First-principles data

Within HSEsol, a neutral gold vacancy (V_{Au}) in CuAuRh2Mg4 (R-3m) (32-atom cell) is found to have a density of electronic states g(E) within roughly 0.4 eV on either side of the Fermi level of 0.309 states/eV per atom. The (100) surface of Pd3S (Cmcm) (3.7 Å film) was studied in r²SCAN, where its density of electronic states g(E) within roughly 0.2 eV on either side of the Fermi level equals 0.942 states/eV per atom. An ultrathin sheet of Zr2Hf3Se10 (C2/m) (2 layers) was studied in vdW-DF3-opt1, where its E_vac − E_CBM equals 5.29 eV. Within GGA-PBEsol, AgPtO2 (0 0 1) (P2/m) (19.5 Å film) is found to have a calculated band-gap energy of 0.00 eV. The (10-11) surface of Sr4HgPb2 (R-3m) (9.6 Å film) was studied in LDA (remark: doubtful: it includes the strain energy of another functional's geometry), where its surface energy equals 0.75 J m⁻². Within LDA, TcSrO3 (0 0 1) (C2/m) (8.2 Å film) (remark: doubtful: it includes the strain energy of another functional's geometry) is found to have a surface energy of 1.18 J m⁻². Pd4Ni2Ge3 (Amm2) was studied in GGA-PBEsol, where its volume equals 13.8 Å3/atom. Within GGA-PBEsol, GaCr3C (1 1 0) (Cmcm) (10.9 Å film) (remark: doubtful) is found to have a total magnetic moment per atom of 0.22 Bohr magnetons per atom. Sn2GeSiO8 (1 0 0) (Imm2) (9.7 Å film) was studied in WC, where its ionization potential (IP) equals 7.09 eV. Within LDA, a neutral selenium vacancy (V_{Se}) (3-fold site) in a sheet of Al2Mg2S2Se3 (36-atom cell) is found to have an E_vac − E_CBM of 4.51 eV. ZnAgSr2 (1 1 0) (P4/mmm) (10.9 Å film) was studied in GGA-PBEsol, where its vacuum work function equals 2.74 eV. Sc3Zn2Ga (P-3m1) was studied in BEEF-vdW, where its density of electronic states g(E) within roughly 0.2 eV on either side of the Fermi level equals 0.814 states/eV per atom. Within PET-OMat-S (machine-learned potential), NaLiMnBr4 (I-4) is found to have a volume of 34.0 Å3/atom. Cd substituting for Al in Co2Al2Si (P-3m1) (1 in 12) was studied in HSE, where its ΔE_sub equals 2.11 eV. Fe11Si5 (Pm-3m) was studied in HSE (remark: doubtful: the average over energy may be far from the value at the Fermi level itself, and can even change the other way), where its spin polarization ratio near the Fermi energy equals -40.20 %. A sheet of SnZnSSe (R3m) (1 layer) was studied in LDA, where its m_h* (harmonic average over directions) equals 1.940 m0. Within r²SCAN, AlMo6Ti (Pm-3) is found to have a density of electronic states g(E) within roughly 0.4 eV on either side of the Fermi level of 0.653 states/eV per atom. Within vdW-DF-cx, germanium on the oxygen site (Ge_{O}) (4-fold site) in Sr3SiO5 (P4/ncc) (1 in 20) (remark: doubtful: it includes the strain energy of another functional's geometry) is found to have a ΔE_sub of 8.57 eV. A neutral molybdenum-on-rhodium antisite defect (Mo_{Rh}) in RhIrMo2 (Pmm2) (32-atom cell) was studied in r²SCAN+SOC, where its density of electronic states g(E) within roughly 0.4 eV on either side of the Fermi level equals 0.797 states/eV per atom. Rhodium on the iridium site (Rh_{Ir}) in L12 Ir3Nb (1 in 24) was studied in r²SCAN, where its density of electronic states g(E) within roughly 0.4 eV on either side of the Fermi level equals 0.399 states/eV per atom. Within HSE, Nb6Zr2VCr3 (Cmmm) is found to have a density of electronic states g(E) within roughly 0.4 eV on either side of the Fermi level of 0.806 states/eV per atom and a ΔE_mix vs. P4/mmm Nb2VCr and P4/mmm Nb2ZrCr of 42.84 meV/atom. Within HSE, WYN3 (0 0 1) (Cmcm) (9.0 Å film) is found to have a surface energy of 1.17 J m⁻². Within LDA, Nb2WB6 (R-3m) (remark: doubtful: it includes the strain energy of another functional's geometry) is found to have an E_f of -0.58 eV atom⁻¹. DyAl3B4O12 (R32) was studied in GGA-PBEsol, where its length of lattice vector a equals 9.312 Å and its length of lattice vector c equals 7.210 Å. As measured, it has a = 9.294, c = 7.235 Å (single crystal, 100 K, single-crystal X-ray diffraction). Within AM05, In6Cu7 (10-11) (R-3m) (4.4 Å film) (remark: doubtful: it includes the strain energy of another functional's geometry) is found to have a surface energy of 1.10 J m⁻². Within r²SCAN+rVV10, an ultrathin sheet of GeSSe (Pmm2) (3 layers) (remark: doubtful: the smearing may have much effect on the result) is found to have an ionization potential (IP) of 4.20 eV. Within GGA-PBEsol, nitrogen on the oxygen site (N_{O}) (site 2 of 6) in Ti3NbO8 (Pmm2) (1 in 16) is found to have a ΔE_sub of 3.00 eV. GaTi2C MAX phase (10-10) (10.5 Å film) was studied in HSEsol, where its calculated band-gap energy equals 0.00 eV. Chromium on the germanium site (Cr_{Ge}) in Ni2Ge (P63/mmc) (16.7% Cr) was studied in GGA-PBEsol, where its density of electronic states g(E) within roughly 0.4 eV on either side of the Fermi level equals 0.734 states/eV per atom, its spin polarization ratio near the Fermi energy equals 22.55 %, its M_tot per cell equals 2.841 Bohr magnetons and its max. atomic spin moment m_s equals 2.269 Bohr magnetons. Pt4Co3NiGa4 (P-1) was studied in PET-OMat-S (machine-learned potential), where its shear sound speed (polycrystalline) equals 2.084 km s⁻¹ and its elastic-constant Debye temperature T_D equals 291.8 K. Sn3TaSSe7 (Pm) was studied in BEEF-vdW, where its volume equals 28.7 Å3/atom. Within PET-OMat-S (machine-learned potential), InCo2Y2 (P4/mbm) is found to have a shear modulus (VRH average) of 36.46 GPa, a polycrystalline Young's modulus (Hill) of 94.39 GPa, an elastic constant C11 of 115.1 GPa, an elastic constant C12 of 42.48 GPa, an elastic constant C13 of 66.65 GPa and an elastic constant C33 of 110.8 GPa.